Computed values

r2SCAN gives intermetallic MnNi6Al [P4/mmm] a bulk modulus of 193 GPa.

r²SCAN+rVV10 predicts that Li2Se4SiSr(1 1 0) [I-42m] has a surface energy of 0.56 J/m2.

r2SCAN predicts that Nd11Cu4In9 [Cmmm] (remark: 4f moments left out) has a net moment of 0.00 μB/atom.

r2SCAN gives YCu2Ge2 (yttrium copper germanide) [I4/mmm] a volume of 16.7 Å³/atom.

the RPA on formation and cohesion (on r²SCAN's orbitals) predicts that intermetallic Sc4FeAl3 [P4/mmm] has a cohesive energy by the RPA of 4.06 eV per atom and a formation energy by the RPA of -0.36 eV per atom.

r2SCAN gives intermetallic Zr2CoCuSn2 [I-42d] a bulk modulus of 126 GPa.

r²SCAN+U gives K2MnO3 (potassium manganese oxide) [Cmcm] a largest atomic moment of 2.40 μB, a magnetisation of 0.00 T and a lead of parallel spins over the best other order of -11 meV per magnetic atom.

PBEsol+DMFT at 600 K predicts that ferrous pseudobrookite (iron dititanate) has a magnetic ions' share of the states at the poorer edge of that gap of 6 %.

r2SCAN predicts that Sc3TaN4 (scandium tantalum nitride) [Cmmm] has a volume of 11.0 Å³/atom.

r2SCAN gives A15 HgTi3 a volume of 17.3 Å³/atom. When it is measured, the volume is 17.44 Å³/atom (diffraction).

r²SCAN+rVV10 predicts that AsTe3V3 [P6_3/m] has a density of 6.14 g/cm³, an energy above competing phases of 51 meV/atom, a cohesive energy of 4.18 eV/atom and a states at Fermi level of 0.35 per eV per atom.

r2SCAN predicts that a (1 1 1)-oriented surface of Co2AlSi (cobalt aluminum silicide) [Fm-3m] has a surface energy of 2.31 J/m2.